Simulation summary

formula, symmetry, system, experiment, functional, remark, result
2H-molybdenum disulfide, P63/mmc, sodium atom occupying a molybdenum lattice site (NaMo), -, DD-RSH-CAM, -, (-1/0) level relative to the valence band maximum 0.16 eV; (-1/0) level's depth below the conduction band minimum 1.31 eV; (-2/-1) level relative to the valence band maximum 0.96 eV; (-2/-1) level's depth below the conduction band minimum 0.51 eV
BaZnAsF, P4/nmm, O on As's site, -, r2SCAN with HSE06 band edges, -, (0/+1) level relative to the valence band maximum 0.99 eV; (0/+1) level's depth below the conduction band minimum 0.01 eV
monoclinic SrMn(SeO3)2(011) surface, P21/c, "top layer O, then Mn, from the bulk band edges", -, r2SCAN+U, -, ionization potential (IP) 5.76 eV
tetragonal CaZr(AsO4)2(332) surface, I-4m2, "top layer O, then O and 2 O", -, r2SCAN, -, γ_surf 1.55 J/m²
orthorhombic BaGe2O5 (barium digermanate), Cmce, "aluminum atom occupying a germanium lattice site (AlGe), 8f lattice site located at 0, 0.17, 0.82", -, r2SCAN with HSE06 band edges, further charges may be stable, emission FWHM at 300 K for electron capture in charge state 0 0.74 eV
tetragonal MgBeS2, I-42d, magnesium-on-beryllium antisite defect (MgBe), -, r2SCAN with HSE06 band edges, -, (0/+1) level relative to the valence band maximum 0.03 eV; (0/+1) level's depth below the conduction band minimum 4.15 eV
Ca5TeSe4, I4/m, "(001) surface, ending in Ca5TeSe4 over Ca5TeSe4", -, r2SCAN+rVV10, -, scalar surface stress ½ Tr f (positive if tensile) 0.9 N/m
β-quartz-type aluminum phosphate, -, -, "AlPO4 (P3221): volume = 12.88 Å³/atom (298 K, diffraction)", r2SCAN, -, mean atomic volume 14.2 Å^3/atom
rhombohedral ScSiSe3, R-3, -, -, r2SCAN+rVV10, -, exfoliation energy normalised by in-plane area 16.7 meV Å⁻²; energy cost per atom of exfoliating a layer 61 meV/atom; single-layer ionisation potential 6.51 eV; electron affinity E_EA of the free-standing monolayer 4.89 eV
triclinic NdMoO4Br, P-1, "vacancy on the bromine sublattice (VBr), Wyckoff position 2i (0.24, 0.03, 0.48)", -, r2SCAN with HSE06 band edges, further charges may be stable, number of singly occupied orbitals in the +1 charge state 0.00; number of singly occupied orbitals in the 0 charge state 1
SrNb2O4, Pbcm, "neutral Nb vacancy, site 4d at 0.16 0.75 0.25, Nb-rich", -, r2SCAN, -, defect formation energy without geometry optimisation 5.77 eV; ΔM_tot 1 Bohr magnetons
palladium(II) selenite (PdSeO₃), P2₁/m, Er atom occupying a Pd lattice site, -, r2SCAN+rVV10 with HSE06 band edges, further charges may be stable, "PL FWHM (300 K, hole capture, initial charge 0) 0.51 eV"
monoclinic Sn3O4 (tritin tetroxide), P21/c, "carbon atom occupying an oxygen lattice site (CO), site multiplicity 4, Wyckoff letter e, coordinates 0.23 0.68 0.5", -, HSE06, -, (+2/+4) level relative to the valence band maximum 0.32 eV; (+2/+4) level's depth below the conduction band minimum 2.19 eV; (+1/+2) level relative to the valence band maximum 0.50 eV; (+1/+2) level's depth below the conduction band minimum 2.01 eV; (-2/-1) level relative to the valence band maximum 2.11 eV; (-2/-1) level's depth below the conduction band minimum 0.39 eV
double perovskite La2MgPtO6, -, "vacancy on the oxygen sublattice (VO), site multiplicity 4, Wyckoff letter e, coordinates 0.34 0.21 0.04", -, r2SCAN with HSE06 band edges, further charges may be stable, emission FWHM at 300 K for electron capture in charge state +1 0.58 eV
orthorhombic Ag2SnTe2S, Cmc21, "nitrogen atom occupying a tellurium lattice site (NTe), Δμ at the growth limit of lowest defect ΔH_f", -, r2SCAN+rVV10 with HSE06 band edges, -, defect formation enthalpy with the Fermi energy at midgap 3.68 eV
Pb2O3, P21/c, "Pb vacancy, site 4e at 0.39 0.74 0.85, in equilibrium with the phases into which the crystal would decompose", -, r2SCAN with HSE06 band edges, "further charges may be stable; From another starting structure this defect rearranged the whole cell, so a lower form exists, its energies are upper limits, and its levels may be wrong", defect formation enthalpy with the Fermi energy at midgap 1.28 eV
monoclinic BaSi7N10, Pc, "carbon atom occupying a nitrogen lattice site (CN), at (0.46, 0.46, 0.15), Wyckoff 2a", -, r2SCAN with HSE06 band edges, further charges may be stable, emission FWHM at 300 K for electron capture in charge state 0 0.70 eV
rhombohedral Hf3Co8Cu, R3m, "neutral vacancy on the cobalt sublattice (VCo), 9b lattice site, (x, y, z) = (0.17, 0.83, 0.9), Co-rich chemical potential limit", -, r2SCAN, -, defect formation enthalpy ΔH_f 1.58 eV
monoclinic AgVP2O7(001) surface, P21/c, "top layer 2 O, then P2O, 2 O and O", -, r2SCAN+U, -, energy of occupied surface states above the valence band maximum 0.46 eV; scalar surface stress ½ Tr f (positive if tensile) 0.2 N/m
hexagonal Mg2Ti3O8, P63mc, niobium atom occupying a titanium lattice site (NbTi), -, r2SCAN with HSE06 band edges, further charges may be stable, "ZPL (h⁺ capture at q = 0) 3.50 eV; relaxation energy for hole capture in charge state 0 0.94 eV; average phonon energy for hole capture in charge state 0 70 meV; Huang–Rhys factor S (lower bound, hole capture, q = 0) 13.4; ΔE_b (classical, nonradiative hole capture, q = 0) 1.73 eV; emission maximum assuming radiative hole capture by a center of charge 0 2.56 eV"
triclinic Ga3AlO6, P-1, magnesium atom occupying an aluminum lattice site (MgAl), -, r2SCAN with HSE06 band edges, further charges may be stable, emission FWHM at 300 K for electron capture in charge state 0 0.68 eV
Cu3AsS4, Pmn21, "Cu on As's site, in the growth that favours it most", -, r2SCAN with HSE06 band edges, further charges may be stable, defect formation enthalpy with the Fermi energy at midgap 0.95 eV
kesterite Cu2BeSnSe4, -, vanadium atom occupying a tin lattice site, -, r2SCAN with HSE06 band edges, -, (0/+1) level relative to the valence band maximum 0.16 eV; (0/+1) level's depth below the conduction band minimum 1.04 eV; (-1/0) level relative to the valence band maximum 0.69 eV; (-1/0) level's depth below the conduction band minimum 0.51 eV
monoclinic TiAs2O7 (titanium pyroarsenate), C2/c, native titanium interstitial (Ti_i), -, HSE06, -, (+3/+4) level relative to the valence band maximum 2.10 eV; (+3/+4) level's depth below the conduction band minimum 2.48 eV; (+2/+3) level relative to the valence band maximum 3.90 eV; (+2/+3) level's depth below the conduction band minimum 0.68 eV
monoclinic Tl2UO2F4, C2/m, -, -, r2SCAN+rVV10, -, computed E_g^dir (with SOC) 2.22 eV
ZnAl2SeS3, P1, "(1-10) surface, ending in half a plane of AlSeS over ZnAlS2", -, r2SCAN, -, average surface energy of the two slab faces 0.77 J/m²; energy of occupied surface states above the valence band maximum 0.95 eV; average tensile surface stress (τ_11 + τ_22)/2 0.1 N/m
Heusler ScPt2In(110) surface, -, "top layer ScPt2In, then ScPt2In", -, r2SCAN, -, scalar surface stress ½ Tr f (positive if tensile) 2.8 N/m
baddeleyite (zirconia), -, interstitial fluorine (F_i), -, HSE06, F_i can rearrange into a lower defect; shallow levels aren't counted, q_min (most negative stable charge) -1 e
AlSiO3, P-31m, "Al vacancy, in the growth that favours it most", -, r2SCAN with HSE06 band edges, -, ΔE_f(q = -3) with the Fermi energy at the VBM 14.97 eV
chalcopyrite GaAlAs2, I-42d, arsenic-on-gallium antisite defect (AsGa), -, r2SCAN with HSE06 band edges, further charges may be stable, (+1/+2) level relative to the valence band maximum 0.41 eV; (+1/+2) level's depth below the conduction band minimum 1.67 eV; (0/+1) level relative to the valence band maximum 0.87 eV; (0/+1) level's depth below the conduction band minimum 1.20 eV
monoclinic As2SeS2, P21/c, -, -, r2SCAN+rVV10 with HSE06 band edges, -, Fermi-level limit for hole doping measured upward from the top of the valence band -0.06 eV; n-type Fermi-level limit below the conduction band edge -0.05 eV
tetragonal Hg3CdS4, I-42m, "vacancy on the sulfur sublattice (VS), Δμ at the growth limit of lowest defect ΔH_f", -, r2SCAN+rVV10 with HSE06 band edges, further charges may be stable, ΔE_f(q = +2) with the Fermi energy at the VBM -0.31 eV; ΔE_f(q = 0) with the Fermi energy at the VBM 1.12 eV